DFT results

* InB3P4 (space group P-43m), +2.4% uniaxial strain along [111], other dimensions held: CHGNet 0.3.0+D3(BJ) (machine-learned potential) E(ε) − E(0) 3.767 meV atom⁻¹, uniaxial stress (tension positive) 3.578 GPa
* monoclinic ZnWO₄: PET-OMat-S+D3(BJ) (machine-learned potential) volume per atom 11.3 Å³ per atom; vs lab value: volume 11.03 Å³/atom (diffraction)
* Al₅PAs₄ (space group R3m, #160): DFT (PBEsol) volume per atom 22.4 Å³ per atom
* TlCl (space group Pm-3m): DFT (PBE) one-third of the trace of the high-frequency dielectric tensor 5.018, polarization-averaged long-wavelength refractive index 2.240, birefringence Δn (n_e − n_o) 0.000; vs lab value: electronic permittivity 5.1 (table mostly at 300 K), refractive index 2.25 (at 600 nm)
* Mg₄CuGaO₆ (space group P2/m, #10), at 4 GPa: mBJ (remark: doubtful) direction-averaged hole mass m_h (harmonic mean) 4.667 m0
* VZr (space group Pm-3m, #221), +2.4% uniaxial strain along [001], other dimensions held: DFT (PBEsol) magnetic moment per atom 0.00 μB per atom
* EuScMn₄P₄ (space group P2/m, #10): DFT (PBEsol) E_f -0.83 eV/atom
* 2H-AlN, +3.6% shear strain between [0001] and [1-100]: DFT (PBE) (remark: without LO-TO splitting) ω_max(Γ) 708 cm⁻¹; vs lab value: AlN (F-43m): highest zone-centre phonon 646 cm⁻¹ (film, infrared spectroscopic ellipsometry)
* ZrNbCN (space group P4/mmm), -0.5% uniaxial strain along [001]: DFT (PBEsol) (remark: without LO-TO splitting) ω_max(Γ) 592 cm⁻¹
* YIn₂N₃ (space group P-3m1, #164): rSCAN volume per atom 13.3 Å³ per atom
* CsAuCuCl3 (space group Ama2): HSE06+D3(BJ)-ATM theoretical bandgap energy 2.40 eV
* Tl4O3 (space group P21/m): PBE+D3(BJ) average first-shell bond length around the Tl site 2.415 Å